[HSE06 hybrid DFT] monoclinic InMg2NaSe3S (Cm, No. 8): volume = 27.4 Å³ per atom
[r2SCAN meta-GGA] zinc-blende aluminum antimonide: volume = 29.5 Å³ per atom; vs experimental value: volume = 28.86 Å³/atom (diffraction)
[CHGNet 0.3.0 (machine-learned potential)] monoclinic Au5Ta (C2/m, No. 12), biaxially strained by -1.5% in the (001) plane (remark: doubtful: it relaxed to a cell whose proportions differ from the given one's by over 8%): volume = 18.0 Å³ per atom
[PET-OMat-S (machine-learned potential)] tetragonal SnAg2BeSe4 (I-42m, No. 121): volume = 25.1 Å³ per atom
[HISS] monoclinic PdPtEu4 (C2/m, No. 12): volume = 38.5 Å³ per atom
[DFT (PBEsol)] In3Al3P2Sb4 (P3m1): volume = 28.7 Å³ per atom
[PET-OMat-S (machine-learned potential)] Mg3BN3 (P63/mmc): volume = 12.7 Å³ per atom; vs experimental value: volume = 12.46 Å³/atom (diffraction)
[DFT (PBEsol)] orthorhombic osmium monoboride (OsB) (Immm, No. 71): volume = 10.4 Å³ per atom
[HSE06 hybrid DFT] tetragonal Bi5In2Ga3 (I-4m2, No. 119), biaxially strained by +2.4% in the (100) plane: volume = 35.7 Å³ per atom
[r2SCAN meta-GGA] TiNiSb (P63mc): volume = 16.7 Å³ per atom; vs experimental value: TiNiSb (F-43m): volume = 16.87 Å³/atom (diffraction)
[DFT-LDA] orthorhombic In2PdLaSi (Imm2, No. 44): volume = 21.0 Å³ per atom
[r2SCAN meta-GGA] HfNb2O7 (Pa-3), at 4 GPa: volume = 17.1 Å³ per atom
[DFT (PBEsol)] monoclinic SrBaH3Br (C2/m, No. 12): volume = 19.0 Å³ per atom
[HSEsol] orthorhombic Zn2Pd2Ca (Fmmm, No. 69): volume = 18.4 Å³ per atom
[r2SCAN meta-GGA] NaCa2AsO (P4/mmm): volume = 19.4 Å³ per atom
[HSE06 hybrid DFT] La2AuSi (Pmmm): volume = 26.1 Å³ per atom
[r2SCAN meta-GGA] tetragonal Zn2HgMgSe4 (P-4m2, No. 115): volume = 25.2 Å³ per atom
[r2SCAN meta-GGA] cubic SiN2 (Pa-3, No. 205): volume = 7.3 Å³ per atom
[PET-MAD-S 1.6+D3(BJ) (machine-learned potential)] tetragonal Ba2HFCl2 (P-4m2, No. 115): volume = 23.0 Å³ per atom
[HSE06 hybrid DFT] Cu2GeTe3 (Imm2), -0.75% uniaxial strain along [001]: volume = 27.0 Å³ per atom
[DFT-LDA] SrCuGe (P63/mmc), -0.8% biaxial strain in the (11-20) plane: volume = 21.9 Å³ per atom
[HSE06 hybrid DFT] orthorhombic Rb6Fr2TeSe3 (Fmm2, No. 42): volume = 48.3 Å³ per atom
[SOGGA] tetragonal Al2RhRu2Ti (P4mm, No. 99): volume = 13.4 Å³ per atom
[DFT-LDA] cubic Cu4AuHf (F-43m, No. 216): volume = 13.0 Å³ per atom
[HSEsol+SOC] Zn2Sn2Bi3As (C2): volume = 31.3 Å³ per atom
[DFT (PBEsol)] rhombohedral Pb4SSe2Te (R3m, No. 160): volume = 28.9 Å³ per atom
[r²SCAN+SOC] Cs2LiBiCl6 (Fm-3m): volume = 29.9 Å³ per atom
[LDA+SOC] orthorhombic CoW (Pmma, No. 51): volume = 12.4 Å³ per atom
[PET-OMAD-S (machine-learned potential)] monoclinic ZrRb2Cl2I4 (C2/m, No. 12), biaxially strained by +1% in the (001) plane: volume = 37.2 Å³ per atom
[DFT-LDA] trigonal MnHg5Se2Te4 (P3m1, No. 156) (remark: not the ground state): volume = 31.2 Å³ per atom
[DFT-LDA] hexagonal AlTi2 (P6_3/mmc, No. 194): volume = 15.6 Å³ per atom
[r²SCAN+SOC] perovskite lanthanum scandate: volume = 13.3 Å³ per atom; vs experimental value: volume = 13.31 Å³/atom (diffraction)